First-principles data

Within r2SCAN+U ΔSCF, scaled to measurement, Sr<sub>3</sub>Al<sub>2</sub>Hf<sub>2</sub>SiO<sub>12</sub> (No. 142) is found to have an estimated lowest 4f→5d absorption energy of Ce³⁺ of 2.86 eV.

Within PBEsol ΔSCF, scaled to measurement, LiSrAlN<sub>2</sub> (No. 14) is found to have an estimated lowest 4f→5d absorption energy of Ce³⁺ of 2.06 eV.

Within PBEsol ΔSCF, scaled to measurement, CaLuYO<sub>4</sub> (No. 62) is found to have an estimated lowest 4f→5d absorption energy of Ce³⁺ of 2.58 eV.

KBa<sub>3</sub>Ga<sub>5</sub>Se<sub>10</sub>Cl<sub>2</sub> (No. 1) was studied in r2SCAN+U ΔSCF, scaled to measurement, where its estimated lowest 4f→5d absorption energy of Ce³⁺ equals 3.06 eV.

Within PBEsol ΔSCF, scaled to measurement, LiBaMgAlGeN4 (I-4) is found to have an estimated lowest 4f→5d absorption energy of Ce³⁺ of 2.23 eV.

Within PBEsol ΔSCF, scaled to measurement, La<sub>2</sub>Gd<sub>2</sub>Si<sub>2</sub>O<sub>7</sub>S<sub>3</sub> (No. 141) is found to have an estimated lowest 4f→5d absorption energy of Ce³⁺ of 3.50 eV.

LiBaGa<sub>2</sub>AlN<sub>4</sub> (No. 87) was studied in r2SCAN+U ΔSCF, scaled to measurement, where its estimated lowest 4f→5d absorption energy of Ce³⁺ equals 1.96 eV.

Within r2SCAN+U ΔSCF, scaled to measurement, Cs<sub>2</sub>KLaH<sub>6</sub> (No. 225) is found to have an estimated lowest 4f→5d absorption energy of Ce³⁺ of 2.20 eV.